First-principles data

At the optB88-vdW level, rhombohedral ordered In0.4Ga0.6As (R3m) (remark: doubtful: it includes the strain energy of another functional's geometry) shows a formation energy of -0.2 eV per atom. At the PBEsol level, Li4GeSiS6 (Cm) (remark: doubtful: it includes the strain energy of another functional's geometry) shows a formation energy of -1.0 eV per atom. According to PBEsol, trigonal ordered Sn0.25Si0.25Ge0.5 (P3m1) has a formation energy of 0.1 eV per atom. According to r2SCAN, TaNO (C2/m) (remark: doubtful: it includes the strain energy of another functional's geometry) has a formation energy of -2.2 eV per atom. According to PBE, cubic PdSe2 (Pa-3) (remark: doubtful: it includes the strain energy of another functional's geometry) has a formation energy of -0.2 eV per atom. At the r2SCAN level, triclinic NaAg3Ge2S6 (P1) shows a formation energy of -0.5 eV per atom. When ZrO2 (monoclinic, P21/c) is measured, the formation enthalpy is -261.5 kcal/mol, or -3.78 eV/atom (298 K). According to PBEsol, rutile-type ZrO2 (remark: doubtful: it includes the strain energy of another functional's geometry) has a formation energy of -3.5 eV per atom. According to r2SCAN, Sn9Pb3O16 (C222) has a formation energy of -1.3 eV per atom. At the PBEsol level, monoclinic Fe5NiC2 (C2) shows a formation energy of 0.0 eV per atom. According to MACE-MPA-0 (machine-learned potential), HfSnS4 (Imma) has a formation energy of -1.0 eV per atom. At the PET-OMat-S (machine-learned potential) level, tetragonal Pb3S2Se (I4/mmm) shows a formation energy of -0.5 eV per atom. At the r2SCAN level, hexagonal Sc6GaTe2 (P-62m) shows a formation energy of -0.8 eV per atom. According to PBE+D3(BJ), Te5Se (C2) has a formation energy of 0.0 eV per atom. According to PBE+D3(BJ), trigonal TiSSe (P-3m1) has a formation energy of -1.1 eV per atom. According to MACE-MPA-0 (machine-learned potential), monoclinic IrCoGe2 (P21) has a formation energy of -0.2 eV per atom. At the r2SCAN level, monoclinic ordered Hf0.75Zr0.25N (C2/m) shows a formation energy of -2.0 eV per atom. According to PBEsol, tetragonal HfZrGe2O8 (I-4m2) has a formation energy of -2.6 eV per atom. In the lab, Ni2CuAl (alloy, Pm-3m) shows a formation enthalpy of -155.6 kJ/mol (high-temperature direct reaction calorimetry). At the PBEsol level, Ni2CuAl (Pmm2) shows a formation energy of -0.3 eV per atom. At the LDA level, rhombohedral TiVO3 (R3c) (remark: doubtful: it includes the strain energy of another functional's geometry) shows a formation energy of -3.0 eV per atom. At the LAK level, monoclinic CsSrBr2Cl (Pm) shows a formation energy of -2.5 eV per atom. According to PET-OMat-S (machine-learned potential), HfMn3Fe3Si4Ge2 (P1) (remark: not the ground state) has a formation energy of -0.4 eV per atom. According to PBE, tetragonal BaPb3Ti4O12 (I4mm) has a formation energy of -2.5 eV per atom. According to PBE, tetragonal BaCuRuAs2 (I-4m2) has a formation energy of -0.5 eV per atom. According to PET-OMat-S (machine-learned potential), tetragonal MoGaAs (I4mm) has a formation energy of -0.2 eV per atom. According to MACE-MPA-0 (machine-learned potential), monoclinic ordered Ga0.5In1.5O3 (Cm) has a formation energy of -1.7 eV per atom. According to PET-OMat-S (machine-learned potential), GaAlPSb (P3m1) has a formation energy of -0.2 eV per atom. At the PBEsol level, SnGeSi2O8 (Imm2) shows a formation energy of -2.2 eV per atom. At the optB88-vdW level, monoclinic GaAl7As4Sb4 (Cm) (remark: doubtful: it includes the strain energy of another functional's geometry) shows a formation energy of -0.4 eV per atom. At the r2SCAN level, monoclinic ordered In0.75Ga0.25P (Cm) shows a formation energy of -0.4 eV per atom. Experimentally, CuO (monoclinic, C2/c) has a formation enthalpy of -157.3 kJ/mol. According to PBE, tetragonal CuO (P42/mmc) has a formation energy of -0.6 eV per atom. According to PBE, triclinic Pd4TeSeS6 (P1) (remark: doubtful: it includes the strain energy of another functional's geometry) has a formation energy of -0.2 eV per atom. According to PBE, CuAg3In4S8 (Pm) (remark: doubtful: it includes the strain energy of another functional's geometry) has a formation energy of -0.4 eV per atom.